Simulation summary

Pb3Cd2Te5 (space group C2/m)
functional: PET-OMAD-S (machine-learned potential)
arithmetic mean of the Voigt and Reuss shear moduli: 18.58 GPa
Hill Young's modulus EH: 48.93 GPa
Poisson's ratio (Voigt–Reuss–Hill average): 0.317
vL (polycrystal): 2.933 km/s
aggregate shear-wave velocity VS: 1.520 km/s
θD from elastic constants: 161.8 K

NaCl-type CaTe
functional: DFT-LDA
arithmetic mean of the Voigt and Reuss shear moduli: 28.04 GPa
Hill Young's modulus EH: 69.75 GPa
stiffness matrix element C11: 106.4 GPa
stiffness matrix element C12: 14.80 GPa
stiffness matrix element C44: 19.97 GPa
Poisson's ratio (Voigt–Reuss–Hill average): 0.244

Cu2Ga2Se3S (space group I4/mmm)
functional: SevenNet-0 (machine-learned potential)
arithmetic mean of the Voigt and Reuss shear moduli: 37.66 GPa
Hill Young's modulus EH: 97.74 GPa
max. Γ phonon freq. (computed cell): 159.9 cm-1
Poisson's ratio (Voigt–Reuss–Hill average): 0.298
vL (polycrystal): 4.631 km/s
aggregate shear-wave velocity VS: 2.485 km/s

monoclinic Nb₃Mo₄ (space group C2/m)
functional: PET-MAD-S 1.6 (machine-learned potential)
arithmetic mean of the Voigt and Reuss shear moduli: 63.96 GPa
Hill Young's modulus EH: 168.6 GPa

tetragonal K₂MgH₂F₂ (space group I4/mmm)
functional: PBE+D3(BJ)
arithmetic mean of the Voigt and Reuss shear moduli: 22.18 GPa
Hill Young's modulus EH: 54.95 GPa
stiffness matrix element C11: 80.86 GPa
stiffness matrix element C12: 17.92 GPa
stiffness matrix element C13: 17.48 GPa

rhombohedral MoCoAl₁₀ (space group R3̄)
functional: MACE-MPA-0 (machine-learned potential)
arithmetic mean of the Voigt and Reuss shear moduli: 49.94 GPa
Hill Young's modulus EH: 131.5 GPa
stiffness matrix element C11: 178.7 GPa
stiffness matrix element C12: 80.53 GPa
stiffness matrix element C13: 87.29 GPa
stiffness matrix element C33: 210.4 GPa

rhombohedral Cd₂AlCr₃S₈ (space group R3̄m)
functional: r2SCAN+rVV10
arithmetic mean of the Voigt and Reuss shear moduli: 34.79 GPa
Hill Young's modulus EH: 92.68 GPa
max. atomic spin moment ms: 2.782 Bohr magnetons
E_mix (ref. CdCr₂S₄ and CdAl₂S₄, both Fd3̄m): -2.025 meV atom⁻¹
Poisson's ratio (Voigt–Reuss–Hill average): 0.332
vL (polycrystal): 5.811 km/s

monoclinic GaAlInB₅N₈ (space group Pm)
functional: GGA-PBEsol
arithmetic mean of the Voigt and Reuss shear moduli: 113.0 GPa
Hill Young's modulus EH: 292.1 GPa
max. Γ phonon freq. (computed cell): 1217 cm-1
Poisson's ratio (Voigt–Reuss–Hill average): 0.293
vL (polycrystal): 8.986 km/s
aggregate shear-wave velocity VS: 4.865 km/s

ScInSi2O7 (space group C2)
functional: MACE-MPA-0 (machine-learned potential)
arithmetic mean of the Voigt and Reuss shear moduli: 64.73 GPa
Hill Young's modulus EH: 169.8 GPa

cubic GaP
functional: r2SCAN meta-GGA
arithmetic mean of the Voigt and Reuss shear moduli: 56.09 GPa
Hill Young's modulus EH: 139.5 GPa
stiffness matrix element C11: 143.3 GPa
stiffness matrix element C12: 64.21 GPa
stiffness matrix element C44: 70.91 GPa
Poisson's ratio (Voigt–Reuss–Hill average): 0.243
lab value: shear modulus = 55.3 GPa (isotropic average of measured elastic constants), Young's modulus = 140 GPa, C11 = 141 GPa, C12 = 62 GPa (zincblende, 300 K), C44 = 70.33 GPa (single crystal, 300 K), Poisson's ratio = 0.305 (298 K)

orthorhombic ordered Sc₀.₅In₀.₅N (space group Pmmn)
functional: PET-OMat-S (machine-learned potential)
arithmetic mean of the Voigt and Reuss shear moduli: 100.9 GPa
Hill Young's modulus EH: 254.4 GPa
Poisson's ratio (Voigt–Reuss–Hill average): 0.261
vL (polycrystal): 7.008 km/s
aggregate shear-wave velocity VS: 3.986 km/s
θD from elastic constants: 571.8 K

Fe5Ni (space group R-3m)
functional: MEAM (force field)
arithmetic mean of the Voigt and Reuss shear moduli: 25.85 GPa
Hill Young's modulus EH: 73.01 GPa
stiffness matrix element C11: 176.6 GPa
stiffness matrix element C12: 118.3 GPa
stiffness matrix element C13: 119.1 GPa
stiffness matrix element C33: 180.2 GPa

Ca2Cd6SiGe (space group P4mm)
functional: PET-MAD-S 1.6 (machine-learned potential)
arithmetic mean of the Voigt and Reuss shear moduli: 16.84 GPa
Hill Young's modulus EH: 45.48 GPa
max. Γ phonon freq. (computed cell): 295.0 cm-1

rhombohedral Ga₂CO (space group R3m)
functional: SevenNet-l3i5 (machine-learned potential)
arithmetic mean of the Voigt and Reuss shear moduli: 58.12 GPa
Hill Young's modulus EH: 151.9 GPa
stiffness matrix element C11: 270.1 GPa
stiffness matrix element C12: 138.9 GPa
stiffness matrix element C13: 62.79 GPa
stiffness matrix element C33: 172.1 GPa

WGeSi (space group I4mm)
functional: PET-OMat-S (machine-learned potential)
arithmetic mean of the Voigt and Reuss shear moduli: 139.0 GPa
Hill Young's modulus EH: 335.0 GPa
stiffness matrix element C11: 328.0 GPa
stiffness matrix element C12: 137.4 GPa
stiffness matrix element C13: 91.40 GPa
stiffness matrix element C33: 410.2 GPa

HfZr2S3 (space group R32)
functional: MACE-MPA-0 (machine-learned potential)
arithmetic mean of the Voigt and Reuss shear moduli: 95.67 GPa
Hill Young's modulus EH: 243.4 GPa
max. Γ phonon freq. (computed cell): 289.8 cm-1
E_mix (ref. HfS and ZrS, both P6̄m2): -2.057 meV atom⁻¹